Calculated properties

* SrMg2P2O8 [P-3, no. 147]: r²SCAN average volume per atom 14.3 Å3/atom
* Mn2Zr3S8 (manganese zirconium sulfide) [C2/m, no. 12]: PET-OMat-S (machine-learned potential) average volume per atom 21.7 Å3/atom
* La2PtSe (lanthanum platinum selenide) [P6_3/mmc, no. 194]: PBEsol average volume per atom 27.7 Å3/atom
* intermetallic Ag6Ni2RhAu3 [Cmmm, no. 65]: PET-OMat-S (machine-learned potential) average volume per atom 16.3 Å3/atom
* BeZnCd2SeTe3 [Cm]: r²SCAN average volume per atom 28.6 Å3/atom
* Sc2Zr2Se3S3 [Pm]: HISS average volume per atom 22.9 Å3/atom
* Sr6Te2SeI6 [C2/m, no. 12]: MACE-MPA-0+D3(BJ) (machine-learned potential) average volume per atom 39.8 Å3/atom
* ScSbS [P4/nmm, no. 129]: PET-OMAD-S (machine-learned potential) average volume per atom 21.0 Å3/atom
* intermetallic Li2NiCu9 [P-3m1, no. 164]: GAM average volume per atom 12.6 Å3/atom
* AgCuF6 (silver copper fluoride) [R-3, no. 148]: SevenNet-0+D3(BJ) (machine-learned potential) average volume per atom 13.0 Å3/atom
* ZrTe2 (zirconium telluride) [C2/m, no. 12]: r²SCAN average volume per atom 27.2 Å3/atom
* MgZn4O5 (magnesium zinc oxide) [Immm, no. 71]: r²SCAN average volume per atom 9.6 Å3/atom
* Sc2RuGeSi [C2/m, no. 12]: r²SCAN average volume per atom 17.5 Å3/atom
* PdCoSn4 [P4/mmm]: PBEsol average volume per atom 20.6 Å3/atom
* Li2Ta5NbO16 (lithium tantalum niobium oxide) [Pc, no. 7]: PBEsol average volume per atom 11.4 Å3/atom
* Ni7GaP2 [I4/mmm]: MACE-MPA-0 (machine-learned potential) average volume per atom 11.8 Å3/atom
* Y2Ga2Se (yttrium gallium selenide) [R-3m, no. 166]: PBEsol average volume per atom 21.4 Å3/atom
* intermetallic FeCu2Ga3 [P4/mmm, no. 123]: r²SCAN average volume per atom 12.6 Å3/atom
* PdCo2Sn4 [P-1]: PBEsol average volume per atom 18.2 Å3/atom
* RbNaCuSb [P21/m]: HSE06 average volume per atom 30.0 Å3/atom
* K4Ag2Au2Se3S [Imm2]: r²SCAN average volume per atom 26.7 Å3/atom
* TaAl6 [I4/mmm]: PBEsol average volume per atom 16.2 Å3/atom
* BaCaTe4 [P4/nbm]: PET-MAD-S 1.6 (machine-learned potential) average volume per atom 35.3 Å3/atom
* SnSeCNF [Pnma, no. 62]: r2SCAN+rVV10 average volume per atom 20.4 Å3/atom
* Mo5B2As [I4/mcm, no. 140]: HSE06 average volume per atom 12.6 Å3/atom
* Ca4TeSF4 [Cmmm, no. 65]: r²SCAN average volume per atom 18.2 Å3/atom
* Y2Sc2CSb2 [I4/mmm, no. 139]: PET-MAD-S 1.6 (machine-learned potential) average volume per atom 22.6 Å3/atom
* Mg2TiGeN4 [Pmn2_1, no. 31]: PBEsol average volume per atom 12.1 Å3/atom
* intermetallic Nb4Co3 [P6/mmm, no. 191]: PBEsol average volume per atom 14.1 Å3/atom
* Ca3SiO [Pm-3m, no. 221]: HSE12s average volume per atom 20.8 Å3/atom [lab value: Ca3SiO (Pnma): volume 20.98 Å³/atom (diffraction)]
* Zr4AuAs (zirconium gold arsenide) [P4/mcc, no. 124]: PBEsol average volume per atom 19.9 Å3/atom
* Ta4Co5IrAl6 [Fmm2]: PET-OMat-S (machine-learned potential) average volume per atom 14.2 Å3/atom